Computed values

When SnSi2 (Imma) is calculated with PET-MAD-S 1.6 (machine-learned potential), the formation energy is 0.1 eV per atom.
We ran PBEsol on cubic lithium iodide and found that its formation energy is -1.4 eV per atom. Experiment gives it a formation enthalpy of -270.41 kJ/mol (298.15 K).
We ran LDA on Y2Zn17 (R-3m) (remark: doubtful: it includes the strain energy of another functional's geometry) and found that its formation energy is -0.3 eV per atom. Experiment gives it a formation enthalpy of -533 kJ/mol (298 K, Zn vapour pressure).
When ZrHf3N4 (C2/m) is calculated with PBE, the formation energy is -1.9 eV per atom.
We ran LDA on a 2D form of SnBiSbTe4 (R-3m) (layer count 1) (remark: doubtful: it includes the strain energy of another functional's geometry) and found that its formation energy is -0.2 eV per atom.
When InSb3Te6 (Cm) is calculated with PET-MAD-S 1.6 (machine-learned potential) (remark: doubtful: it includes the strain energy of another functional's geometry), the formation energy is -0.2 eV per atom.
When MgFeB4 (P6/mmm) is calculated with LDA (remark: doubtful: it includes the strain energy of another functional's geometry), the formation energy is -0.1 eV per atom.
We ran revTPSS on Ti3CoPd2Ge3 (Amm2) (remark: doubtful: it includes the strain energy of another functional's geometry) and found that its formation energy is -0.7 eV per atom.
When Mn2Nb2O7 (C2/m) is calculated with r2SCAN+rVV10 (remark: not the ground state; doubtful: it includes the strain energy of another functional's geometry), the formation energy is -2.6 eV per atom.
When HfZrGeTiO8 (P2) is calculated with r²SCAN (remark: doubtful: it includes the strain energy of another functional's geometry), the formation energy is -3.2 eV per atom.
When HfSSe (P3m1) is calculated with PBE+D3(BJ), the formation energy is -1.5 eV per atom.
When SiCO4 (C222_1) is calculated with PBE (remark: doubtful: it includes the strain energy of another functional's geometry), the formation energy is -1.8 eV per atom.